Computed values

Q: What does DFT-r2SCAN give for the NaSnN(112̄0) surface in P6₃mc, #186 (6.6 Å thick film) (remark: doubtful: it includes the strain energy of another functional's geometry)?
A: The surface energy σ is 0.88 J m-2.

Q: What does PET-OMat-S (machine-learned potential) give for a nickel-on-aluminum substitution (NiAl) in G-phase MnAl₁₂ (1-in-24 replacement)?
A: The ΔE_sub is -0.52 eV.

Q: What does PET-MAD-S 1.6 (machine-learned potential) give for the (001) surface of fcc Ir in Fm-3m (9.7 Å film)?
A: The surface energy σ is 3.01 J m-2.

Task: estimate the DFT-PBEsol result for the wurtzite beryllium telluride(112̄0) surface (12.0 Å thick film).
Answer: ionisation energy 5.37 eV

Task: estimate the RPBE result for the corundum-type dirhodium trioxide(0001) surface (9.4 Å thick film) (remark: doubtful: it includes the strain energy of another functional's geometry).
Answer: surface energy σ 0.92 J m-2

Q: What does DFT-r2SCAN give for the germanium-III(001) surface (hydrogen-terminated film, 5.4 Å thick)?
A: The calculated VBM–CBM gap is 2.06 eV.

Task: estimate the DFT-r2SCAN result for the (100) surface of Pd2Au3Ag in C2/m (4.6 Å film).
Answer: surface energy σ 1.11 J m-2

Task: estimate the MACE-MPA-0 (machine-learned potential) result for the Cd₄HgTe₅(112̄0) surface in R3m, #160 (9.2 Å thick film).
Answer: surface energy σ 0.15 J m-2

Task: estimate the r2SCAN+rVV10 result for a neutral copper antisite on the silver site (CuAg) in AgCuI₂ in P3m1, #156 (36-atom cell, chemical potentials of the pure elements).
Answer: E_f 0.16 eV

Q: What does optB88-vdW give for the HfMo₂Si₆(001) surface in C222, #21 (6.5 Å thick film) (remark: doubtful: it includes the strain energy of another functional's geometry)?
A: The surface energy σ is 2.14 J m-2.

Q: What does GW (G₀W₀@PBE) give for Al2Ga2P3As in Amm2?
A: The calculated VBM–CBM gap is 1.98 eV.

Q: What does MACE-MPA-0 (machine-learned potential) give for Pb substituting for In in ScInAlN3 in P3m1 (1 in 4)?
A: The ΔE_sub is 2.16 eV.

Q: What does PW91 give for the (100) surface of ZrPtGe2 in Pmn21 (6.2 Å film)?
A: The electron work function is 4.23 eV.

Task: estimate the DFT (LDA) result for a cadmium-on-bismuth substitution (CdBi) (3-fold site) in BiSbS₃ in Cm, #8 (1-in-6 replacement).
Answer: calculated ε(lowest unoccupied) − ε(highest occupied) 0.000 eV

Q: What does DFT-r2SCAN give for Ti₂TaNbSi₈ in Cm, #8?
A: The average DOS within approximately ±0.4 eV of the Fermi level is 0.360 states/eV per atom.

Task: estimate the MEAM (force field) result for Bh CoPt.
Answer: cell volume per atom 13.6 Å³/atom
In experiments on CoPt (P4/mmm), the volume is 13.34 Å³/atom (diffraction).